Computed values

SCAN0 run on SrBiCuS2Se (Cmcm), on the lattice of SrYCuS2Se finished: calculated smallest direct gap = 3.245 eV
DD-RSH-CAM run on C10H7Cl2NO3S (P-1) finished: calculated smallest direct gap = 5.674 eV
B3PW91 run on Pb2Hg2SSe3 (Cm) finished: calculated smallest direct gap = 1.645 eV
DFT (PBEsol) run on Cd2Zn2STe3 (R3m), on the lattice of Hg2Zn2STe3 (remark: doubtful: the gap is so narrow that the bands may be crossed or inverted) finished: calculated smallest direct gap = 0.074 eV
DFT (LDA) run on Al4Se4BrClI2 (P1) finished: calculated smallest direct gap = 1.804 eV
hybrid DFT (HSE06) run on Ba2LaNbO6 (C2/m), +3% uniaxial strain along [010], other dimensions held finished: calculated smallest direct gap = 4.627 eV, uniaxial stress, positive in tension = 5.603 GPa
hybrid DFT (HSE06) run on cubic double perovskite lead scandium niobate finished: calculated smallest direct gap = 3.666 eV; vs experiment: Pb2ScNbO6 (alloy, Pm-3m): band gap = 3.2 eV (optical absorption edge)
DFT (r2SCAN) run on CaMgPH (R-3m) finished: calculated smallest direct gap = 2.667 eV
DFT (PBEsol) run on Na3NbO8 (I-42m) finished: calculated smallest direct gap = 2.753 eV
HSE06+D3(BJ) run on titanium triselenide (Cmcm), (010)-plane biaxial strain: +2.4% finished: calculated smallest direct gap = 0.720 eV
hybrid DFT (HSE06) run on Cs3MoO3H3 (R3) finished: calculated smallest direct gap = 4.163 eV
DFT (r2SCAN) run on HfSn2ZrS8 (C2/m) finished: calculated smallest direct gap = 0.748 eV